Simulation summary

DFT-PBE gives a (010) slab of orthorhombic lanthanum nickel dicarbide (LaNiC₂) (#38) (6.9-Å-thick slab) a computed energy band gap of 0.00 eV. In the lab, bulk LaNiC2 (Amm2) shows a band gap of 0 eV (a metal, no gap).

PBE0@PBE predicts that the (100) surface of ZrO2 (P42/nmc) (5.4 Å film) has a computed energy band gap of 5.28 eV. In experiments on bulk ZrO2 (tetragonal, P42/nmc), the band gap is 5.8 eV.

HSE06@PBE predicts that a 2D sheet of monoclinic Mo₃SSe₅ (#8) (1-layer-thick film) has a computed energy band gap of 2.09 eV.

DFT-PBE gives the (010) surface of HfTiO4 (P21/m) (5.5 Å film) a computed energy band gap of 3.60 eV. In the lab, HfTiO4 (orthorhombic, Pbcn) shows an optical gap of 3.42 eV (film, annealed, indirect allowed transition, XPS Hf:Ti 0.38:0.62, optical absorption).

HSE06@PBE gives the (110) surface of B2 KCl (Pm-3m) (8.1 Å film) a computed energy band gap of 5.37 eV. Experiment gives bulk KCl (rocksalt, Fm-3m) a band gap of 8.4 eV.

DFT-PBE predicts that monoclinic ZrHfTi₂O₈ (#6) has a computed energy band gap of 3.23 eV.

HSEsol predicts that In2Al3As3P2 (Imm2) has a computed energy band gap of 1.51 eV.

DFT (r2SCAN) gives the (110) surface of Li2AgIn (F-43m) (4.6 Å film) a computed energy band gap of 0.00 eV.